First-principles data

With PBEsol, we obtain for HgPb3S2Se2 [R3m] a calculated band gap of 0.43 eV.
In experiments on unstrained SnCo2Ti (L2_1 Heusler, Fm-3m), the saturation moment per atom is 0.4925 μB (5 K, SQUID magnetometry). With mBEEF, we obtain for SnCo2Ti [P4/mmm] (+1% biaxial strain in the (001) plane, other dimensions held) a magnetic moment of 0.52 μB per atom.